Simulation summary

crystal	space group	system	theory	theoretical minimum direct band gap [eV]	experiment
tetragonal Al2LuO6Y	#121	under an applied pressure of 15 GPa	PBE	3.810	-
baddeleyite-type hafnia	-	under an applied pressure of 2.5 GPa	HSE06@PBE	5.983	HfO2 (monoclinic, P21/c) at ambient pressure: smallest direct gap = 5.61 eV (powder, 300 K, diffuse reflectance)
tetragonal Ba2O6PbZr	#123	-3% [001] uniaxial strain	PBE0@PBE	3.423	-
tetragonal NbO5Ta	#107	under an applied pressure of 8 GPa	HSE06@PBE	3.313	-
tetragonal silica (SiO2)	#141	-	TASK	8.959	SiO2 (P42/mnm): optical gap = 8.75 eV (single crystal, 290 K, optical absorption threshold)
orthorhombic titanium orthosilicate (TiSiO4)	#65	-1.5% (001) biaxial strain	vdW-DF-cx	1.068	-
monoclinic Mg3N4Sc2	#15	in the Mg3Al2N4 lattice	PBE	2.540	-
rhombohedral KS2Y	#166	+1% [11-20] uniaxial strain	WC	2.858	-
monoclinic S5Se3W4	#8	ordered, space group Cm, 55% unlike pairs	GW (G₀W₀@PBE)	1.519	-
ZrSiO4	Ima2	-	HSE06@PBE	6.189	-
orthorhombic MgSiN2	Pna21	-3% biaxial strain in the (100) plane	GLLB-SC	7.232	MgSiN2 (Pna21): smallest direct gap = 6.35 eV (film, optical transmittance)
monoclinic O5SbTa	#10	-2.4% (001) biaxial strain	PBEsol	1.917	-
Ba2BiSbO6	Fm-3m	+1.2% biaxial strain in the (001) plane	revPBE	2.929	-
tetragonal Br5Cs3Na2	#139	-	PBEsol	3.631	-
cubic LaAlO3	Pm-3m	+0.75% shear strain between [110] and [001]	PBE0@PBE	5.974	unstrained LaAlO3 (R-3c): band gap = 5.6 eV (single crystal, optical measurement)
Ga3AlN4	P3m1	+1% biaxial strain in the (10-10) plane	HSE06@PBE	3.454	Ga3AlN4 (alloy, P63mc): band gap = 3.95 eV (film, 106 nm, 300 K, spectroscopic ellipsometry)
Ge3Si3N8	R3	-	PBEsol	3.120	-
monoclinic GeO8Sn3	#3	-	HSE06@PBE	3.027	-
HgMg2SeTe2	P3m1	-1.2% biaxial strain in the (0001) plane	GW (G₀W₀@PBE)	0.886	-
tetragonal cadmium fluoride (CdF2)	#136	-	PBE	2.932	CdF2 (Fm-3m): smallest direct gap = 8.7 eV
tetragonal GeO8Zr3	#121	+0.8% (001) biaxial strain	PW91	4.068	-
chalcopyrite BeGeP2	-	-1.5% [001] uniaxial strain	HSE06@PBE	1.739	-
GeSi11	Pmm2	-	GW (G₀W₀@PBE)	1.123	-
1T-hafnium disulfide	#164	-2% [1-100] uniaxial strain	LDA	1.590	-
cubic strontium hafnium sulfide (SrHfS3)	#221	-	HSE06	2.032	-
trigonal Ga3InSSe3	#156	-2% (0001) biaxial strain	r2SCAN+rVV10	1.749	-
rutile germania	-	+0.8% [100] uniaxial strain	WC	0.906	unstrained GeO2 (rutile, P42/mnm): band gap = 4.68 eV (10 K, optical absorption)
CaTiO3	Amm2	-	PBE	2.865	CaTiO3 (orthorhombic perovskite, Pnma): smallest direct gap = 3.5 eV (Gamma-Gamma, approximate)
orthorhombic AsB4P2Sb	#25	+1% [001] uniaxial strain	PBEsol0	2.174	-
indium monotelluride (InTe)	-	2D sheet, isotropic in-plane strain of +2%	PBE0@PBE	2.244	-
HfZrSi2O8	C222	-	HSE06	5.310	-
trigonal AlInPSb	#156	-	HSE06	0.589	-